When double perovskite NbLaCa₂O₆ (uniaxially strained by +0.5% along [001]) is calculated with PBEsol, the CBM effective mass is 1.12 m_0. We ran PBEsol on NiCo₂Ti₃Si₃ [No. 8] (ε_biax = +0.75% in the (001) plane) and found that its electronic density of states near the Fermi level (within about 0.2 eV) is 0.630 states/eV per atom, its E(ε) − E(0) is 1.023 meV atom⁻¹ and its average of the two in-plane principal stresses (tension taken as positive) is 1.426 GPa. When CdLiLaAs₂ [No. 156] (+1.5% biaxial strain in (0001), no Poisson relaxation) is calculated with WC, the hole effective mass (harmonic mean over directions) is 0.227 m_0. When Cu3Al5 [C2/m] (at 16 GPa) is calculated with SevenNet-0 (machine-learned potential), the volume is 12.7 Å3/atom. When Ruddlesden-Popper FeSr₂O₄ (up-up-down-down antiferromagnetic order) is calculated with LDA, the magnetization M is 0.00 μ_B/atom. We ran DD-PBE0 on GeSi3O8 [Cmmm] and found that its calculated lowest direct band-gap energy E_dir is 6.975 eV. We ran rVV10 on XeBr₄ [No. 87] (at 4 GPa) and found that its volume is 28.9 Å3/atom. When SbP₅ [No. 8] (ε_biax = -4.5% in the (001) plane) is calculated with rev-vdW-DF2, the electronic density of states near the Fermi level (within about 0.2 eV) is 0.249 states/eV per atom, the E(ε) − E(0) is 34.93 meV atom⁻¹ and the average of the two in-plane principal stresses (tension taken as positive) is -6.000 GPa. We ran M06-2X on copper aluminium diselenide (CuAlSe₂) [No. 194] and found that its strong-absorption onset (α = 10 μm⁻¹) is 5.150 eV, its reflectivity R(λ = 589 nm) is 15.74 %, its index of refraction at 589 nm is 2.315, its imaginary part of the refractive index at 589 nm is 0.000, its index of refraction at 193 nm is 3.293 and its imaginary part of the refractive index at 193 nm is 1.001. Experiment gives CuAlSe2 (chalcopyrite, I-42d) a refractive index of 2.6. We ran HSE06 on anatase-type zirconium oxide and found that its volume is 14.3 Å3/atom. As measured, ZrO2 (P21/c) has a volume of 11.70 Å³/atom (diffraction). When Al₂Mo₂Ti [No. 127] (ε_biax = -3.6% in the (110) plane) is calculated with HSE06, the calculated band gap is 0.00 eV. When Cu2HgSnTe4 [I-42m] (+1.2% uniaxial strain along [001]) is calculated with r²SCAN, the mean transverse strain ε_trans is -0.473 %. We ran PBEsol+SOC on Cs2MnF5 [P4/mmm] (remark: not the ground state) and found that its largest on-site spin moment is 3.639 Bohr magnetons and its largest absolute orbital contribution to an atom's magnetic moment is 0.032 Bohr magnetons. When PbFeTeO₆ [No. 163] is calculated with PBEsol+DMFT, the maximum long-time d-shell magnetic moment in the paramagnetic phase is 2.212 Bohr magnetons and the maximum equal-time d-shell moment is 2.480 Bohr magnetons. We ran PBEsol on ordered Rb₀.₅K₀.₅C [No. 2] and found that its calculated band gap is 3.43 eV. We ran r2SCAN+rVV10 on As₄Se₂S₃ [No. 15] (uniaxially strained by -2.4% along [100]) and found that its CBM effective mass is 0.54 m_0. We ran MS1 on Mg3CdHf4Au6 [Pm] (remark: doubtful: it includes the strain energy of another functional's geometry) and found that its ΔHf is -0.49 eV atom⁻¹. We ran rev-vdW-DF2 on TiV₂Se₄Te₂ [No. 187] and found that its crystallographic density Dx is 5.887 g/cc, its mean NN distance is 2.595 Å, its lattice parameter a is 3.405 Å, its c lattice constant is 20.25 Å and its average of the 6 shortest interatomic distances from the Ti site is 2.758 Å. When InPd₇ [No. 139] (at 7.5 GPa) is calculated with PBEsol, the volume is 14.5 Å3/atom. We ran HSE06 on YLaCu₂S₄ [No. 119] and found that its crystallographic density Dx is 4.836 g/cc, its mean NN distance is 2.603 Å, its lattice parameter a is 5.584 Å, its c lattice constant is 10.64 Å and its average of the 6 shortest interatomic distances from the Cu site is 2.716 Å. When InZn₆SrBa [No. 164] (P3̄m1-ordered, unlike-pair fraction 100%) is calculated with BLYP (remark: doubtful: it includes the strain energy of another functional's geometry), the ΔHf is -0.23 eV atom⁻¹. When ordered Sc₂Te₀.₇₅Se₂.₂₅ [No. 5] is calculated with HSE06, the calculated lowest direct band-gap energy E_dir is 1.224 eV. When body-centered cubic tungsten (uniaxially strained by -0.75% along [111]) is calculated with GFN1-xTB (tight binding), the E(ε) − E(0) is 1.201 meV atom⁻¹ and the tension-positive uniaxial stress is -3.242 GPa. When SrPtCuGa2 [P4/nmm] is calculated with PBEsol (remark: without LO-TO splitting), the highest phonon wavenumber at q = 0 (without LO–TO splitting) is 206 1/cm. When Li2TeCl6 [P-31c] is calculated with PBEsol+D3, the CBM effective mass is 1.52 m_0. We ran PBEsol on Sn₃SeTe₂ [No. 164] (uniaxially strained by -1% along [0001]) (remark: without LO-TO splitting) and found that its highest phonon wavenumber at q = 0 (without LO–TO splitting) is 142 1/cm. When MnPd₈ [No. 139] (AFM, alternating (110) planes) is calculated with PBEsol, the magnetization M is 0.00 μ_B/atom. When PtVTe₄ [No. 10] is calculated with rev-vdW-DF2, the magnetization M is 0.26 μ_B/atom. We ran SCAN+rVV10 on AuCs₅O₂Te [No. 123] (uniaxially strained by -0.75% along [001]) and found that its CBM effective mass is 0.99 m_0. We ran HSE06 on copper zinc silicon sulfide (Cu₂ZnSiS₄) [No. 40] and found that its calculated band gap is 2.44 eV. When Cu2ZnSiS4 (α, orthorhombic) is measured, the band gap is 3.04 eV. When Hf3InO [Cmcm] is calculated with SCAN+rVV10, the calculated band gap is 0.00 eV. When L12 Pd₃Ti (uniaxially strained by -2.4% along [111]) is calculated with WC+SOC, the electronic density of states near the Fermi level (within about 0.2 eV) is 0.593 states/eV per atom and the mean carrier speed at the Fermi energy is 2.026 10⁵ m/s.